- (10-10) Au5Cu surface (space group No. 189), 17.0 Å film: PBEsol surface energy 1.2 J/m2
- Rb10CuAuO4Te2 (space group I4/mmm): PBEsol strong-absorption onset (α = 10 μm⁻¹) 2.680 eV, reflectivity R(λ = 589 nm) 14.43 %, n(589 nm) 2.224, extinction coefficient k at 589 nm 0.042, n(193 nm) 1.130, extinction coefficient k at 193 nm 1.083
- NbMo5Pt2 (space group P-4m2), Zn substituting for Pt, 1 in 8: HSE06 energy of substitution 0.8 eV
- Hf2Zn3 (space group Cmcm): HISS N(E) within ~0.2 eV of EF 0.486 states/eV per atom
- Ti2VMo5 (space group No. 139), Ta substitutional on vanadium (Ta_V), 1 in 4: HSE06 energy of substitution -0.2 eV
- SiBiTe3, Ge substituting for Bi in a sheet, 1 in 6: PBEsol energy of substitution 0.8 eV
- ScTeSe (space group No. 63): r2SCAN cell volume per atom 27 A^3/atom
- ordered Ag2Zn0.5Cd0.5SiS2Se2 (space group No. 1): r2SCAN effective mass of electrons 0.18 mₑ
- haydeeite (MgH6Cu3O6Cl2): PBE0-1/3 theoretical highest occupied to lowest unoccupied eigenvalue gap 6.102 eV, largest local magnetic moment (spin contribution) 0.777 Bohr magnetons
- NbRh5 (space group No. 65): PET-OMAD-S (machine-learned potential) min. optical phonon freq. at Γ (imag. as negative) 148.6 1/cm
- SrLaAgIn (space group F-43m): HSEsol+SOC theoretical VBM–CBM gap 0.0 eV
- ordered TiP0.5Sb0.5 (space group No. 194), Cd substitutional on Sb (CdSb), 25% Cd: MS-B86bl N(E) within ~0.4 eV of EF 0.557 states/eV per atom
- Ti2Ni (space group No. 227): LDA (VWN) N(E) within ~0.4 eV of EF 1.486 states/eV per atom
- ordered Cs0.25Rb0.75SrSb (space group No. 107): HSE06 formation enthalpy -0.9 eV per atom
- (101) Hf3Ge2 surface (space group No. 127), 4.9 Å film: HSE06 vacuum work function 4.2 eV
- YbVO3 (space group Pnma), (001) surface, 10.3 Å film: r2SCAN vacuum work function 3.2 eV
- Ti3VC2N2 (space group No. 8): r2SCAN formation enthalpy -1.4 eV per atom
- Na2HgSnSe4 (space group I-4): HSE06 formation enthalpy -0.7 eV per atom
- Mg4SnTe2Se3 (space group No. 8): r2SCAN (remark: doubtful) directionally averaged hole effective mass (harmonic mean) 0.994 mₑ
- (11-20) Hf2CSe surface (space group No. 194), 5.1 Å film: HSE06 (remark: doubtful: it includes the strain energy of another functional's geometry) surface energy 2.3 J/m2
- W5Mo4, (100) film, about 9 Å thick, with Ta for the outermost W: PBEsol vacuum work function 4.2 eV
- (001) Ba2IrO4 surface (space group No. 139), 13.2 Å film: PBEsol theoretical VBM–CBM gap 0.0 eV [measured: Ba2IrO4 (I4/mmm): band gap = 0.11 eV (film, 295 K, optical absorption edge)]
- (10-10) YbAuSb surface (space group No. 186), 16.1 Å film: SevenNet-l3i5 (machine-learned potential) surface energy 0.6 J/m2
- (100) ordered Ge2.5Si1.5C surface (space group No. 44), 5.4 Å film: PBEsol (remark: doubtful: the cells may differ in a second way, such as a distortion that only some of them made, so their differences needn't come from the stated change) surface energy 1.1 J/m2
- Ca3Ag2Ge4 (space group C2/m): MACE-MPA-0 (machine-learned potential) min. optical phonon freq. at Γ (imag. as negative) 31.33 1/cm
- (100) LaRhSb2 surface (space group No. 129), 13.1 Å film: HSE06 vacuum work function 3.7 eV
- (100) FrCuO surface (space group No. 63), 12.2 Å film: r2SCAN conduction band minimum below the vacuum level 1.3 eV
- ordered PbS0.5Se0.25Te0.25 (space group No. 166): HSE06 a-axis length 4.350 Å, unit-cell parameter c 42.65 Å, ρ 7.838 g/cm³, average nearest-neighbor distance 3.042 Å, shortest interatomic distance d_min 3.003 Å
- InGa5AlAs7 (space group No. 160): HSE06 theoretical width of the largest electronic gap close to EF 1.036 eV, theoretical highest occupied to lowest unoccupied eigenvalue gap 1.036 eV
- (110) ScZrRuCo surface (space group No. 216), 8.9 Å film: HSE06 (remark: doubtful: it includes the strain energy of another functional's geometry) surface energy 2.3 J/m2
- LaYAgCu (space group No. 216): WC N(E) within ~0.2 eV of EF 0.849 states/eV per atom, mean Fermi speed 3.596 10⁵ m/s
- ordered In0.375Ga0.5Al0.125Sb (space group No. 8), neutral antisite Al on the Sb sublattice (AlSb) (site 7 of 8), 48-atom cell: HSE06 theoretical highest occupied to lowest unoccupied eigenvalue gap 0.000 eV